Simulation summary

r2SCAN+rVV10 gives AgHg2GaTe4 (#121) a lattice thermal conductivity along a at 300 K by the Boltzmann equation in r2SCAN of 0.59 W/(m K), a lattice thermal conductivity along b at 300 K by the Boltzmann equation in r2SCAN of 0.59 W/(m K), a lattice thermal conductivity along c at 300 K by the Boltzmann equation in r2SCAN of 0.40 W/(m K), a free path beyond which half of the heat is carried at 300 K by the Boltzmann equation in r2SCAN of 9.4 nm, a mean lattice thermal conductivity with one isotope of each element at 300 K by the Boltzmann equation in r2SCAN of 0.53 W/(m K) and a share of the heat-carrying phonons' scattering that is by four-phonon collisions at 300 K by the Boltzmann equation in r2SCAN of 38.8 %.
r2SCAN+rVV10 predicts that CaV3O5 (#63) has an energy of formation of -2.79 eV per atom.
DD-r2SCANH with spin-orbit coupling predicts that α-SnWO4 has a calculated band gap of 2.43 eV. Experiment gives it a band gap of 1.7 eV (α (orthorhombic), indirect, approximate).
r2SCAN meta-GGA predicts that CePdGa6 (#123) (remark: the magnetic order is undecided) has a largest atomic moment of 1.01 μB, a magnetisation of 0.08 T, a size of the spin polarisation at Fermi level of 9 % and a lead of parallel spins over the best other order of 2 meV per magnetic atom. When it is measured, the saturation moment per atom is 0.1375 μB (layered tetragonal, single crystal, in a saturating field, 2 K, SQUID magnetization).